Within r²SCAN+D3(BJ), C₈H₁₈N₂O₄ (space group C2/m) (under 6 GPa pressure) is found to have an a-axis lattice constant of 13.10 Å, a lattice constant b of 6.007 Å, a cell length c of 5.434 Å, a crystallographic density D_x of 1.644 g cm⁻³, an average distance from each atom to its closest neighbor of 1.112 Å and a minimum distance from H to its nearest neighbors of 1.051 Å. Measurements on C8H18N2O4 (C2/m) find a = 13.17, b = 7.182, c = 5.798 Å (single crystal, 298 K, single-crystal X-ray diffraction, on the paper's own axes).

Within SevenNet-l3i5 (machine-learned potential), CrPd₂Ni (space group I4̄m2) is found to have a ΔH_f of 0.0 eV per atom.

Within r2SCAN, magnesium orthosilicate (space group P3̄m1) (-2.25% axial strain in the [11̄00] direction) is found to have a mean ε_trans of 0.593 %.

W₃B₄ (space group Immm) was studied in PBEsol, where its mean atomic volume equals 10 Å³ per atom.

Within HSE06, NbAg₂ (space group Immm) (remark: doubtful) is found to have an average v_F of 5.100 10⁵ m/s.

WNbPt2 (space group Cmmm) was studied in PBEsol (remark: without LO-TO splitting), where its highest phonon wavenumber at q = 0 (without LO–TO splitting) equals 210 1/cm.

MnCrP₂ (space group P6₃/mmc) (with the lattice vectors of MnWP₂) was studied in PBEsol, where its magnetic moment per atom equals 0.4 μB/atom.

Within SevenNet-0 (machine-learned potential), MgTaO₃ (space group Cmcm) is found to have a lowest zone-centre optic mode frequency (negative when imaginary) of -81.68 1/cm.

CoNiPt₂ (space group Pmm2) was studied in EAM (force field), where its aggregate shear-wave velocity V_S equals 1.920 km s⁻¹ and its Debye temperature from elastic constants equals 276.1 K.

Within HSE06+D3(BJ), TiMo₂S₂Se₄ (space group P3m1) (-1% axial strain in the [11̄00] direction) is found to have a calculated energy gap of 0.0 eV.

Within rVV10, TiRe₃S₄Se₄ (space group P3m1) is found to have an incompressibility of 40 GPa.

Within PBEsol, MnFe₅PtCo (space group Amm2) is found to have a magnetic moment per atom of 2.2 μB/atom.

CaMg₅As₄ (space group P3̄m1) (under biaxial strain of -1% in the (0001) plane) was studied in PBEsol, where its directional harmonic mean hole mass ⟨1/m_h*⟩⁻¹ equals 0.210 mₑ, its E_strained − E_unstrained equals 1.828 meV per atom and its ⟨σ_∥⟩ (tension positive) equals -1.332 GPa.

W2MoS4Te2 (space group Cm) (-1% uniaxial strain along [010]) was studied in HSE06+D3(BJ), where its calculated minimum direct band gap equals 1.866 eV.

Within r2SCAN, AgRbK2Cl4 (space group P2/m) is found to have a strong-absorption onset (α = 10 μm⁻¹) of 5.499 eV, a R(589 nm) of 6.572 %, an optical constant n at 589 nm of 1.690, an imaginary refractive index (589 nm) of 0.000, an optical constant n at 193 nm of 2.014 and an imaginary refractive index (193 nm) of 0.432.

Within r2SCAN, Ta₂MnPd₉ (space group I4/mmm) (+1.2% axial strain in the [100] direction) (remark: not the ground state) is found to have a magnetic moment per atom of 0.4 μB/atom.